orthorhombic NbMo [No. 65] by PET-OMAD-S (machine-learned potential) (remark: without LO-TO splitting) → highest optical phonon frequency at Γ 235 cm⁻¹
cubic Ti2MoAl [No. 225] by rev-vdW-DF2 (remark: without LO-TO splitting) → highest optical phonon frequency at Γ 333 cm⁻¹
rhombohedral AgF2H [No. 166] by SevenNet-l3i5 (machine-learned potential) (remark: without LO-TO splitting) → highest optical phonon frequency at Γ 1270 cm⁻¹
3R-MoSSe, under uniaxial strain of +3% in the [11-20] direction by vdW-DF2 (remark: without LO-TO splitting) → highest optical phonon frequency at Γ 386 cm⁻¹; vs experiment: MoSSe (Janus 2H-type monolayer, P3m1): highest zone-centre phonon = 444 cm⁻¹ (monolayer, 10 K, Raman)